Calculated properties

molybdenum monocarbide, slab model of the (11-20) surface, with a thickness of about 7 Å; r2SCAN; calculated bandgap energy 0.00 eV
yttrium orthoaluminate (R-3c), (11-20) slab, 10.6 Å thick film; HSE06@PBE; calculated bandgap energy 5.64 eV
scheelite zirconium germanate, (001) slab, 7.9 Å thick film; HSE06@PBE; calculated bandgap energy 5.70 eV
CuAl₇ (Cmmm), (010) slab, 5.8 Å thick film; PBE; calculated bandgap energy 0.00 eV
Si₃GeSn₂ (Imm2), (100) slab, 6.2 Å layer with hydrogen surface passivation; HSE06@PBE; calculated bandgap energy 1.67 eV
cubic boron phosphide, (110) slab, 11.2 Å thick film; r²SCAN+D3(BJ); calculated bandgap energy 0.48 eV [lab value: bulk BP (zinc blende, F-43m): band gap 2.0 eV]
CaHfO₂Te (I4mm), (100) slab, 3.8 Å thick film; HSEsol; calculated bandgap energy 2.42 eV
chalcopyrite lithium gallium selenide, (110) slab, 6.2 Å thick film; r2SCAN; calculated bandgap energy 2.81 eV [lab value: bulk LiGaSe2 (I-42d): band gap 3.3 eV (powder, diffuse reflectance)]
antimony selenide (Pnma); PBE+D2; calculated bandgap energy 0.77 eV [lab value: band gap 1.2 eV (orthorhombic)]
copper(I) iodide (P3m1), nanosheet, 1-layer-thick film; HSE06; calculated bandgap energy 3.37 eV [lab value: bulk CuI (γ, F-43m): band gap 3.1 eV (direct)]
BaLa2ZrO6 (P21/c), (001) surface, 9.0 Å film; HSE06@PBE; calculated bandgap energy 3.97 eV
Cd₃SeTe₂ (P3m1), (11-20) slab, 8.9 Å thick film; HSE06; calculated bandgap energy 2.27 eV
ordered Cs₀.₂₅Rb₀.₂₅K₀.₅NbO₃ (I4/mmm); PBE0; calculated bandgap energy 3.39 eV
ordered InGa₀.₅Al₀.₅S₃ (R3); HSE06; calculated bandgap energy 1.72 eV
Ca₂OsH₆ (Fm-3m), (111) slab, 12.4 Å thick film; r2SCAN; calculated bandgap energy 3.13 eV
wurtzite cadmium telluride (P6₃mc), (10-10) slab, 15.9 Å thick film; PW91; calculated bandgap energy 1.12 eV [lab value: CdTe (P63mc): band gap 1.47 eV (film, UV-Vis absorption)]